Calculated properties

| Formula | Symmetry | System | observed | Method | Remark | Result |
|---|---|---|---|---|---|---|
| rhombohedral ordered BaTe₀.₂₅Se₀.₇₅ | R-3m | - | - | RS-DDH | - | computed direct band gap 3.193 eV |
| orthorhombic BaAgGe₃ | Fmm2 | - | - | r²SCAN | - | D(E) averaged from about 0.4 eV below to about 0.4 eV above E_F 0.268 states/eV per atom; highest Γ-point phonon frequency of the simulation cell 200.9 1/cm |
| Sc2SeP | R-3m | - | - | r²SCAN | - | lowest zone-center optical phonon frequency (negative if imaginary) 169.5 1/cm |
| monoclinic SbTe₂ | C2/m | - | - | rVV10 | - | mean atomic volume 35 Å³ per atom |
| orthorhombic ordered InAs₀.₈Sb₀.₂ | Imm2 | - | - | GFN1-xTB (tight binding) | without LO-TO splitting | highest Γ-point phonon frequency 231 1/cm |
| Li2AgCl3 | Immm | - | - | HSE06+BSE | - | lowest direct exciton binding energy 1.653 eV; energy of the lowest optically active exciton 3.922 eV; index of refraction at 589 nm (excitons included) 1.920 |
| rhombohedral ordered Zn₀.₅Hg₀.₅TiO₃ | R3 | - | - | r²SCAN | - | mean atomic volume 11 Å³ per atom |
| 3R-tungsten disulfide | R3m | at a pressure of 1 GPa | WS2 (R3m) at ambient pressure: volume 17.74 Å³/atom (diffraction) | r2SCAN+rVV10 | - | mean atomic volume 18 Å³ per atom |
| wurtzite BeO | P63mc | +1% biaxial strain in the (10-10) plane | unstrained BeO (P63mc): volume 6.90 Å³/atom (diffraction) | Tersoff (force field) | - | mean atomic volume 8 Å³ per atom |
| IrAl3 | P2/c | - | - | GGA-PBEsol | - | mean atomic volume 14 Å³ per atom |
| tetragonal GaB₂N₂P | I-4m2 | - | - | TM | doubtful | electron effective mass m* 0.40 m_0 |
| cubic MgAg₄Sn | F-43m | - | - | GGA-PBEsol | - | lowest zone-center optical phonon frequency (negative if imaginary) -49.80 1/cm |
| tetragonal indium niobate | I4₁md | - | - | r2SCAN+rVV10 | - | computed bandgap 2.7 eV |
| tetragonal La₂NiInC | P4/mmm | - | - | HISS | doubtful: a missing or small moment may come from starting with too little spin, or none | D(E) averaged from about 0.2 eV below to about 0.2 eV above E_F 0.591 states/eV per atom |
| Fr4Na4Te3Se | I4mm | - | - | HSE06 | - | unit-cell edge length a 7.485 angstrom; cell parameter along the c axis 17.25 angstrom; mass per unit volume 4.969 g/cm3; mean nearest-neighbour distance 3.356 angstrom; shortest bond length from Te to its first coordination sphere 3.163 angstrom; longest Te bond length in the first coordination shell 3.188 angstrom |
| NiAs-type niobium monosulfide | - | ε_biax = -3% in the (10-10) plane | unstrained NbS (P63/mmc): volume 15.42 Å³/atom (diffraction) | r²SCAN | - | mean atomic volume 15 Å³ per atom |